{"formula": "C14H20CuF12N2O2", "sg": "P2/c, #13", "xc": "rVV10", "volume per atom [Å^3/atom]": 10, "measured": "volume 10.31 Å³/atom (295 K, diffraction)"}
{"formula": "AgSc2CSn", "sg": "P4/mmm, #123", "case": "using the MgSc2CSn cell parameters", "xc": "MACE-MPA-0 (machine-learned potential)", "bulk modulus [GPa]": 102}
{"formula": "Pb3MgS3Se", "sg": "R3m, #160", "case": "+4.5% biaxial strain parallel to (0001), zero out-of-plane strain", "xc": "r²SCAN", "median optical transition energy E_med [eV]": 3.527, "elastic strain energy [meV per atom]": 37.52, "average in-plane stress (tensile positive) [GPa]": 4.942}
{"formula": "calcium cerium oxide (CaCe2O4)", "sg": "Fd-3m, #227", "xc": "GGA-PBEsol", "volumetric mass density [g/cm³]": 5.303, "mean nearest-neighbour (NN) spacing [angstrom]": 2.329, "lattice parameter a [angstrom]": 9.874, "average Ce-site bond length (6 nearest neighbors) [angstrom]": 2.373}
{"formula": "Ga2In2N3As", "sg": "P3m1, #156", "case": "uniaxial strain ε = +1.6% along [0001]", "xc": "r²SCAN", "lattice parameter a [angstrom]": 3.553, "c [angstrom]": 11.89, "volumetric mass density [g/cm³]": 6.211, "mean nearest-neighbour (NN) spacing [angstrom]": 2.075, "shortest N nearest-neighbour distance [angstrom]": 1.942, "maximum first-shell bond length around nitrogen [angstrom]": 2.196}
{"formula": "intermetallic LaY4", "sg": "R-3m, #166", "xc": "r²SCAN", "bulk modulus [GPa]": 35}
{"formula": "MgCd3STe3", "sg": "P3m1", "xc": "PBE0", "calculated bandgap [eV]": 2.3}
{"formula": "barium aluminum hafnium oxide (BaAl2HfO6)", "sg": "R-3, #148", "xc": "GGA-PBEsol", "volume per atom [Å^3/atom]": 14}